First-principles data

formula & space group & system & observed & theory & remark & result \\
\hline
Ba$_{2}$V$_{2}$O$_{7}$ & C2/m & - & Ba2V2O7 (P-1): band gap 3.09 eV (powder, UV-visible absorption edge) & hybrid DFT (HSE06) & - & computed band gap 4.88 eV \\
TaB$_{3}$ & C2/m & - & - & BEEF-vdW & - & volume 9.9 Å³ per atom \\
T′-La$_{2}$CuO$_{4}$ & I4/mmm & +1% biaxial strain in the (001) plane & - & DFT (PBEsol) & doubtful & resistivity from phonons at 300 K (along c) 24420 μΩ cm \\
NbMoCN & R3m & at 10 GPa & - & DFT (PBEsol) & - & lowest optical phonon at the zone centre (negative if imaginary) 166.1 cm⁻¹ \\
K$_{2}$Li$_{2}$TiSe$_{4}$ & C2/m & - & - & DFT (r2SCAN) & - & lowest optical phonon at the zone centre (negative if imaginary) -134.6 cm⁻¹ \\
K$_{2}$CaZn$_{2}$Te$_{4}$ & C2/m & - & - & mTASK & doubtful & hole mass (harmonic mean over directions) 0.654 m_e \\
Li$_{2}$PbI$_{4}$ & C2/m & - & - & DFT (r2SCAN) & - & lowest optical phonon at the zone centre (negative if imaginary) 27.58 cm⁻¹; mean electronic relative permittivity 4.134; long-wavelength refractive index (mean over directions) 2.033 \\
CaIn$_{2}$P$_{2}$ & R$\bar{3}$m & - & - & DFT (PBEsol) & - & formation energy -0.61 eV per atom \\